Compound & Space group & System & Method & Remark & Volume [Å³/atom] & expt. \\
\hline
ZrW₂HfO₈ & P2/m, monoclinic & - & r²SCAN & - & 12.0 & - \\
cubic double perovskite MoZnSr₂O₆ & - & P = 4.5 GPa & PBE & - & 12.5 & MoZnSr2O6 (I4/m) at ambient pressure: volume = 12.46 Å³/atom (diffraction) \\
AlGaN₂ & P3m1, trigonal & - & SevenNet-0 (machine-learned potential) & - & 11.2 & - \\
MgSe2O5 & C2/c & - & PBEsol & - & 13.2 & - \\
GeSb₂Te₄ & R-3m, rhombohedral & - & PBEsol & - & 28.9 & - \\
VLaBaO₄ & I4mm, tetragonal & - & PBE+U & - & 14.8 & - \\
tetragonal TiPbO₃ & - & [001] axis strained uniaxially by -1.5% & PBE & - & 13.9 & unstrained TiPbO3 (P4mm): volume = 12.63 Å³/atom (diffraction) \\
Ni₂Ge & P6₃/mmc, hexagonal & - & LDA & - & 11.0 & - \\
Sn₂LaKO₆ & P4/mmm, tetragonal & - & PBEsol & - & 13.3 & - \\
Ni2TiO4 & Fd-3m & - & PBEsol & - & 10.1 & - \\
AlNi & Amm2, orthorhombic & Amm2 starting geometry & revPBE & - & 12.7 & AlNi (Pm-3m): volume = 11.96 Å³/atom (diffraction) \\
B2 RuAl & Pm-3m & -1.5% biaxial strain in the (001) plane & PBEsol & - & 13.0 & unstrained RuAl (Pm-3m): volume = 13.39 Å³/atom (diffraction) \\
hemimorphite (H₂Zn₂SiO₅) & - & - & r²SCAN & - & 11.5 & volume = 11.53 Å³/atom (diffraction) \\
Li₅AsO & F-43m, cubic & - & PBEsol & - & 15.0 & - \\
In3Ga5N4As4 & P3m1 & +1.5% uniaxial strain along [1-100] & PET-MAD-S 1.6 (machine-learned potential) & - & 18.4 & - \\
LuRu3B2 & P6/mmm & -3% biaxial strain in the (0001) plane & PBEsol & - & 12.2 & unstrained LuRu3B2 (P6/mmm): volume = 12.88 Å³/atom (diffraction) \\
VAlAs₂Br₂ & I-4m2, tetragonal & - & PBEsol & doubtful & 22.0 & - \\
Al₄CuTi & Cmme, orthorhombic & - & PBEsol & - & 15.9 & - \\
In₂SbBi & P2₁/m, monoclinic & under biaxial strain of +2.4% in the (001) plane & PET-OMAD-S (machine-learned potential) & - & 28.8 & - \\
ZrHfN₂ & C2/m, monoclinic & [001] axis strained uniaxially by +1.5% & PET-MAD-S 1.6 (machine-learned potential) & - & 11.9 & - \\
Mo₂S₃Se & P3m1, trigonal & [0001] axis strained uniaxially by -1% & PBE+D3(BJ) & - & 17.7 & - \\
NaInFe4O8 & F-43m & - & MACE-MPA-0 (machine-learned potential) & not the ground state & 12.1 & - \\
InGaO3 & R32 & -0.75% biaxial strain in the (10-10) plane & CHGNet 0.3.0 (machine-learned potential) & - & 11.5 & unstrained InGaO3 (P63/mmc): volume = 11.42 Å³/atom (diffraction) \\
RuCo2NiSi8 & C2/m & +2% biaxial strain in the (100) plane & PBEsol & - & 13.4 & - \\